Simulation summary

Within r2SCAN+rVV10, tetragonal ordered InSb₀.₅As₀.₅ in P-4m2, no. 115 is found to have a magnetic moment of 0.00 μB/atom.
Within DD-RSH-CAM, orthorhombic C1 N1 Na1 S1 in Pnma, no. 62 is found to have a calculated band gap of 7.29 eV.
triclinic Mg1 Mn8 O30 Si10 in P1, no. 1 was studied in HSE, where its formation energy equals -2.56 eV/atom.
rhombohedral In1 Na1 O2 in R-3m, no. 166 was studied in r²SCAN, where its calculated band gap equals 2.69 eV. When In1 Na1 O2 (R-3m) is measured, the band gap is 3.9 eV (rhombohedral delafossite, powder, diffuse reflectance spectroscopy).